How well do first-principles methods describe C5N6 (P3221)?

Volume: calculated: r2SCAN meta-GGA 15.03 Å³/atom; r2SCAN+rVV10 13.77 Å³/atom | measured: 14.31 Å³/atom (150 K, diffraction)